First-principles data

Task: estimate the vdW-DF-cx result for orthorhombic cesium hydroxide (CsOH) in Cmc2₁.
Answer: calculated smallest direct band-gap energy E_g,dir 4.04 eV

Q: What does vdW-DF3-opt2 give for sursassite Mn₂Al₃Si₃O₁₁(OH)₃?
A: The calculated smallest direct band-gap energy E_g,dir is 2.25 eV.

Task: estimate the PBEsol-1/2 result for orthorhombic KAg₁₁V₄O₁₆ (potassium silver vanadium oxide) in Pbca (r2SCAN-optimized structure).
Answer: calculated smallest direct band-gap energy E_g,dir 2.09 eV

Q: What does HSE06 with spin-orbit coupling give for monoclinic Ba₂V₂Te₂O₁₁ in P2₁/m (r2SCAN-optimized structure)?
A: The calculated smallest direct band-gap energy E_g,dir is 4.60 eV.

Q: What does G₀W₀@r²SCAN give for rhombohedral cobalt titanate (CoTiO₃) in R3̄ (r2SCAN+U relaxed structure)?
A: The calculated smallest direct band-gap energy E_g,dir is 2.52 eV.

Task: estimate the DFT-HSE06 result for monoclinic K₂Sn₂S₅ (potassium tin sulfide) in C2/c (cell and ions relaxed in r2SCAN+rVV10).
Answer: calculated smallest direct band-gap energy E_g,dir 2.62 eV

As measured, KPb2Cl5 (P21/c) has a band gap of 4.79 eV (monoclinic).
Q: What does CAM-B3LYP give for monoclinic potassium lead chloride (KPb₂Cl₅) in P2₁/c (cell and ions relaxed in r2SCAN+rVV10) (remark: it relaxed far from the starting structure)?
A: The calculated smallest direct band-gap energy E_g,dir is 7.53 eV.

Experiment gives La3LuSe6 (Pnnm) a band gap of 1.26 eV (powder, diffuse reflectance).
Task: estimate the DD-RSH-CAM with spin-orbit coupling result for orthorhombic La₃LuSe₆ (lanthanum lutetium selenide) in Pnnm (cell and ions relaxed in r2SCAN+rVV10).
Answer: calculated smallest direct band-gap energy E_g,dir 1.04 eV

Experiment gives Rb3Sb2Br9 (P-3m1) an optical gap of 2.48 eV.
Q: What does LAK give for trigonal Rb₃Sb₂Br₉ in P3̄m1?
A: The calculated smallest direct band-gap energy E_g,dir is 2.20 eV.

Task: estimate the evGW0 result for yellow-phase CsSnI3 in Pnma (on the r2SCAN+rVV10 structure).
Answer: calculated smallest direct band-gap energy E_g,dir 3.62 eV

In experiments on BiOI (P4/nmm), the smallest direct gap is 1.94 eV (298 K, optical absorption).
Task: estimate the HSE06 with spin-orbit coupling result for tetragonal bismuth oxyiodide (cell and ions relaxed in r2SCAN+rVV10).
Answer: calculated smallest direct band-gap energy E_g,dir 1.96 eV

Task: estimate the AM05 result for hexagonal Hg₃AsS₄Cl in P6₃mc.
Answer: calculated smallest direct band-gap energy E_g,dir 1.89 eV

Task: estimate the DFT-HSE06 result for orthorhombic potassium triniobate (KNb₃O₈) in Cmcm (r2SCAN-optimized structure).
Answer: calculated smallest direct band-gap energy E_g,dir 4.26 eV

Task: estimate the G₀W₀@PBE result for monoclinic NbS₂Cl₂ in C2/m (cell and ions relaxed in r2SCAN+rVV10).
Answer: calculated smallest direct band-gap energy E_g,dir 2.62 eV

Experiment gives In0.5Al0.5P (alloy, F-43m) a smallest direct gap of 2.61 eV (film, 6e+17 carriers per cm³, p-type cladding layer in laser structure, photoreflectance).
Q: What does PBE0 give for tetragonal ordered In₀.₅Al₀.₅P in I4̄2d (r2SCAN-optimized structure)?
A: The calculated smallest direct band-gap energy E_g,dir is 3.01 eV.

Task: estimate the evGW0 result for monoclinic BiCdO₂Cl in P2₁/m (cell and ions relaxed in r2SCAN+rVV10).
Answer: calculated smallest direct band-gap energy E_g,dir 4.89 eV

Task: estimate the LAK result for SmAlO3 in Pnma (remark: 4f levels left out).
Answer: calculated smallest direct band-gap energy E_g,dir 5.23 eV

Q: What does revPBE give for monoclinic SrHI₃O₉ in P2₁/c (remark: it relaxed far from the starting structure)?
A: The calculated smallest direct band-gap energy E_g,dir is 3.35 eV.

In experiments on BaSnS2 (P21/c), the band gap is 2.4 eV (monoclinic).
Task: estimate the DFT-HSE06 result for monoclinic BaSnS₂ (barium tin sulfide) in P2₁/c.
Answer: calculated smallest direct band-gap energy E_g,dir 2.36 eV

Q: What does r²SCAN0 give for CaPtO3 in Cmcm?
A: The calculated smallest direct band-gap energy E_g,dir is 4.34 eV.

Task: estimate the HISS result for Ag3VO4 in C2/c (on the r2SCAN structure).
Answer: calculated smallest direct band-gap energy E_g,dir 3.08 eV

In the lab, Tl3AsS4 (Pnma) shows a band gap of 1.8 eV.
Task: estimate the RPBE result for Tl₃AsS₄ fangite (remark: it relaxed far from the starting structure).
Answer: calculated smallest direct band-gap energy E_g,dir 2.07 eV

Q: What does B3LYP give for rhombohedral tungsten hexachloride (WCl₆) in R3̄ (remark: it relaxed far from the starting structure)?
A: The calculated smallest direct band-gap energy E_g,dir is 3.48 eV.

Q: What does DFT-PBE give for monoclinic FeTe₂O₅Br in P2₁/c?
A: The calculated smallest direct band-gap energy E_g,dir is 1.02 eV.